Computed values

Q: What does DFT (PBEsol) give for NaLiTaNbO6 [R3]?
A: The calculated bandgap energy is 3.2 eV.

Task: estimate the SCAN result for trigonal ZnSn<sub>2</sub>Se<sub>3</sub> [P-3m1] (remark: doubtful).
Answer: average DOS within approximately ±0.2 eV of the Fermi level 0.048 states/eV per atom

When unstrained Sr2H3I (P-3m1) is measured, a = 4.26, c = 7.749 Å.
Q: What does DFT (PBE) give for trigonal Sr<sub>2</sub>H<sub>3</sub>I [P-3m1] (+1% axial strain in the [1-100] direction)?
A: The a is 4.276 Å, the c is 7.708 Å, the ρ<sub>calc</sub> is 4.182 g/cm^3, the ⟨d<sub>NN</sub>⟩ is 2.676 Å, the shortest Sr–neighbor distance in the first coordination shell is 2.469 Å and the longest Sr–neighbour distance in the first coordination sphere is 2.484 Å.

Q: What does SevenNet-0 (machine-learned potential) give for monoclinic Al<sub>3</sub>Ga<sub>2</sub>BN<sub>6</sub> [Cm]?
A: The V/N is 10 Å³/atom.